NbSbBr (P3m1)
functional: PBE+D3(BJ)
unit-cell parameter a: 3.243 angstrom
unit-cell edge length c: 7.590 angstrom
crystal density: 7.075 g cm⁻³
average nearest-neighbor distance: 2.742 angstrom
shortest Sb–neighbor distance in the first coordination shell: 2.965 angstrom
largest Sb–ligand distance in the first coordination shell: 3.243 angstrom

GeSiO4 (P21/c)
functional: DFT-PBEsol
unit-cell parameter a: 5.120 angstrom
b-axis lattice constant: 4.322 angstrom
unit-cell edge length c: 5.119 angstrom
crystal density: 5.287 g cm⁻³
average nearest-neighbor distance: 1.787 angstrom
β (conventional cell): 114.0 degrees

Pt4SiGe3 (Pm), -0.5% biaxial strain parallel to (100)
functional: DFT-PBEsol
unit-cell parameter a: 5.743 angstrom
b-axis lattice constant: 3.662 angstrom
unit-cell edge length c: 6.006 angstrom
crystal density: 13.49 g cm⁻³
average nearest-neighbor distance: 2.466 angstrom
shortest Ge–neighbor distance in the first coordination shell: 2.487 angstrom

VFeF6 (P42/mcm)
functional: PBE+U
unit-cell parameter a: 4.696 angstrom
unit-cell edge length c: 8.080 angstrom

InGa2Al3Sb6 (P31m)
functional: DFT-PBE
unit-cell parameter a: 7.665 angstrom
unit-cell edge length c: 7.281 angstrom
crystal density: 4.777 g cm⁻³
average nearest-neighbor distance: 2.700 angstrom
shortest In–neighbor distance in the first coordination shell: 2.840 angstrom
largest In–ligand distance in the first coordination shell: 2.852 angstrom

Hf3ZrN2 (Amm2), pressurized to 15 GPa
functional: DFT-r2SCAN
unit-cell parameter a: 3.191 angstrom
b-axis lattice constant: 7.346 angstrom
unit-cell edge length c: 7.425 angstrom
crystal density: 12.49 g cm⁻³
average nearest-neighbor distance: 2.175 angstrom

Li4WO4 (I4/m)
functional: DFT-PBEsol
unit-cell parameter a: 7.588 angstrom
unit-cell edge length c: 3.230 angstrom
crystal density: 4.923 g cm⁻³
average nearest-neighbor distance: 1.909 angstrom
shortest Li–neighbor distance in the first coordination shell: 1.908 angstrom
largest Li–ligand distance in the first coordination shell: 2.038 angstrom

LaYCuO4 (Aem2)
functional: DFT-PBE
unit-cell parameter a: 5.609 angstrom
b-axis lattice constant: 5.249 angstrom
unit-cell edge length c: 12.65 angstrom
crystal density: 6.337 g cm⁻³
average nearest-neighbor distance: 2.096 angstrom
shortest La–neighbor distance in the first coordination shell: 2.243 angstrom

Ca2NiIn2O6 (I4/mmm)
functional: PBE+U
unit-cell parameter a: 3.700 angstrom
unit-cell edge length c: 21.71 angstrom

lonsdaleite Si, -1.5% biaxial strain parallel to (0001)
functional: DFT-PBEsol
unit-cell parameter a: 3.769 angstrom
unit-cell edge length c: 6.363 angstrom
crystal density: 2.384 g cm⁻³
average nearest-neighbor distance: 2.326 angstrom
shortest Si–neighbor distance in the first coordination shell: 2.326 angstrom
largest Si–ligand distance in the first coordination shell: 2.361 angstrom
experimental value: unstrained Si (cubic, Fd-3m): density 2.33 g/cm³ (298 K); unstrained Si (δ-Si, α-La type, P63/mmc): a = 3.8, c = 6.28 Å (decompressed from β-Si)

KZnAs (P63/mmc)
functional: DFT-PBEsol
unit-cell parameter a: 4.198 angstrom
unit-cell edge length c: 10.18 angstrom
crystal density: 3.833 g cm⁻³
average nearest-neighbor distance: 2.788 angstrom
experimental value: a = 4.23, c = 10.234 Å (diffraction)

Cs2RbNi2F7 (I4/mmm)
functional: PBE+U
unit-cell parameter a: 4.204 angstrom
unit-cell edge length c: 23.15 angstrom

SrPbTi2O6 (Fm-3m)
functional: DFT-PBEsol
unit-cell parameter a: 7.823 angstrom
crystal density: 6.750 g cm⁻³
average nearest-neighbor distance: 2.118 angstrom
shortest O–neighbor distance in the first coordination shell: 1.956 angstrom
largest O–ligand distance in the first coordination shell: 1.956 angstrom

PdNi2ZnSb4 (P2/m), -1.5% biaxial strain parallel to (100)
functional: DFT-PBE
unit-cell parameter a: 5.391 angstrom
b-axis lattice constant: 4.079 angstrom
unit-cell edge length c: 7.096 angstrom
crystal density: 8.261 g cm⁻³
average nearest-neighbor distance: 2.631 angstrom
shortest Zn–neighbor distance in the first coordination shell: 2.695 angstrom

tetragonal HfO2, ε_[001] = +0.5%, uniaxial
functional: DFT-PBE
unit-cell parameter a: 3.587 angstrom
unit-cell edge length c: 5.255 angstrom
crystal density: 10.34 g cm⁻³
average nearest-neighbor distance: 2.062 angstrom
shortest O–neighbor distance in the first coordination shell: 2.062 angstrom
largest O–ligand distance in the first coordination shell: 2.062 angstrom
experimental value: unstrained HfO2 (phase not stated): density 10.1 g/cm³

ScVSi2 (Pmc21), +1.5% uniaxial strain along [001]
functional: DFT-PBEsol
unit-cell parameter a: 3.626 angstrom
b-axis lattice constant: 5.015 angstrom
unit-cell edge length c: 6.649 angstrom
crystal density: 4.177 g cm⁻³
average nearest-neighbor distance: 2.478 angstrom
shortest V–neighbor distance in the first coordination shell: 2.594 angstrom

B2NP (R3m), ε_[0001] = +1.6%, uniaxial
functional: DFT-PBEsol
unit-cell parameter a: 2.886 angstrom
unit-cell edge length c: 14.64 angstrom
crystal density: 3.140 g cm⁻³
average nearest-neighbor distance: 1.692 angstrom
shortest B–neighbor distance in the first coordination shell: 1.590 angstrom
largest B–ligand distance in the first coordination shell: 1.992 angstrom

FeCoNi2B4 (Pm), ε_[100] = -1.2%, uniaxial
functional: DFT-PBE
unit-cell parameter a: 3.879 angstrom
b-axis lattice constant: 3.008 angstrom
unit-cell edge length c: 5.411 angstrom
crystal density: 7.245 g cm⁻³
average nearest-neighbor distance: 1.947 angstrom
shortest B–neighbor distance in the first coordination shell: 1.788 angstrom

W2S3Se (P3m1), -1% biaxial strain parallel to (0001)
functional: PBE+D3(BJ)
unit-cell parameter a: 3.152 angstrom
unit-cell edge length c: 12.34 angstrom
crystal density: 8.488 g cm⁻³
average nearest-neighbor distance: 2.423 angstrom
shortest S–neighbor distance in the first coordination shell: 2.400 angstrom
largest S–ligand distance in the first coordination shell: 2.408 angstrom

SrAg4SbBi (R3m)
functional: DFT-PBEsol
unit-cell parameter a: 4.723 angstrom
unit-cell edge length c: 25.06 angstrom
crystal density: 8.745 g cm⁻³
average nearest-neighbor distance: 2.902 angstrom

Sn3S5Se (P3m1)
functional: PBE+D3(BJ)
unit-cell parameter a: 3.696 angstrom
unit-cell edge length c: 17.50 angstrom
crystal density: 4.775 g cm⁻³
average nearest-neighbor distance: 2.602 angstrom

YSc7N8 (P2/m)
functional: DFT-PBEsol
unit-cell parameter a: 5.536 angstrom
b-axis lattice constant: 3.195 angstrom
unit-cell edge length c: 10.60 angstrom
crystal density: 4.640 g cm⁻³
average nearest-neighbor distance: 2.235 angstrom
β (conventional cell): 100.0 degrees

Pb2ZrTiO6 (Pmm2)
functional: DFT-r2SCAN
unit-cell parameter a: 4.030 angstrom
b-axis lattice constant: 7.975 angstrom
unit-cell edge length c: 4.299 angstrom
crystal density: 7.806 g cm⁻³
average nearest-neighbor distance: 2.039 angstrom
shortest O–neighbor distance in the first coordination shell: 1.763 angstrom

spinel MgIn2O4 (Fd-3m), pressurized to 5 GPa
functional: DFT-PBEsol
unit-cell parameter a: 8.856 angstrom
crystal density: 6.081 g cm⁻³
average nearest-neighbor distance: 2.046 angstrom
shortest In–neighbor distance in the first coordination shell: 2.169 angstrom
largest In–ligand distance in the first coordination shell: 2.169 angstrom
volume change: -3.215 %
experimental value: MgIn2O4 (spinel, Fd-3m) at ambient pressure: a = 8.81 Å

TiSiN (I41md), +1.6% biaxial strain parallel to (001)
functional: DFT-PBE
unit-cell parameter a: 4.306 angstrom
unit-cell edge length c: 7.534 angstrom
crystal density: 4.277 g cm⁻³
average nearest-neighbor distance: 1.940 angstrom
shortest N–neighbor distance in the first coordination shell: 1.873 angstrom
largest N–ligand distance in the first coordination shell: 2.162 angstrom

rutile MnF2 (P42/mnm)
functional: DFT-PBEsol
unit-cell parameter a: 4.875 angstrom
unit-cell edge length c: 3.294 angstrom
crystal density: 3.942 g cm⁻³
average nearest-neighbor distance: 2.092 angstrom
experimental value: a = 4.873, c = 3.31 Å (tetragonal, distorted rutile), density 3.98 g/cm³ (single crystal)

HfTa2W2C5 (Imm2)
functional: DFT-r2SCAN
unit-cell parameter a: 3.148 angstrom
b-axis lattice constant: 4.459 angstrom
unit-cell edge length c: 15.74 angstrom
crystal density: 14.56 g cm⁻³
average nearest-neighbor distance: 2.209 angstrom
shortest W–neighbor distance in the first coordination shell: 2.192 angstrom

Zn2InAl3O8 (R-3m), at 12 GPa
functional: DFT-r2SCAN
unit-cell parameter a: 5.669 angstrom
unit-cell edge length c: 14.61 angstrom
crystal density: 5.567 g cm⁻³
average nearest-neighbor distance: 1.911 angstrom
shortest Zn–neighbor distance in the first coordination shell: 1.934 angstrom
largest Zn–ligand distance in the first coordination shell: 1.982 angstrom

In4Se3S (P3m1), P3m1-ordered, unlike-pair fraction 17%
functional: PBE+D3(BJ)
unit-cell parameter a: 3.987 angstrom
unit-cell edge length c: 16.41 angstrom
crystal density: 5.352 g cm⁻³
average nearest-neighbor distance: 2.624 angstrom

ZnSnO2 (Imma)
functional: DFT-r2SCAN
unit-cell parameter a: 5.446 angstrom
b-axis lattice constant: 5.534 angstrom
unit-cell edge length c: 9.162 angstrom
crystal density: 5.197 g cm⁻³
average nearest-neighbor distance: 2.055 angstrom
shortest Sn–neighbor distance in the first coordination shell: 2.216 angstrom

Ta2NbWC4 (P-6m2), -2% biaxial strain in the (0001) plane
functional: DFT-r2SCAN
unit-cell parameter a: 2.953 angstrom
unit-cell edge length c: 11.54 angstrom
crystal density: 13.09 g cm⁻³
average nearest-neighbor distance: 2.213 angstrom
shortest C–neighbor distance in the first coordination shell: 2.190 angstrom
largest C–ligand distance in the first coordination shell: 2.275 angstrom

SnGe4Se5 (Cm)
functional: DFT-PBEsol
unit-cell parameter a: 6.888 angstrom
b-axis lattice constant: 19.93 angstrom
unit-cell edge length c: 4.027 angstrom
crystal density: 5.852 g cm⁻³
average nearest-neighbor distance: 2.682 angstrom
β (conventional cell): 124.3 degrees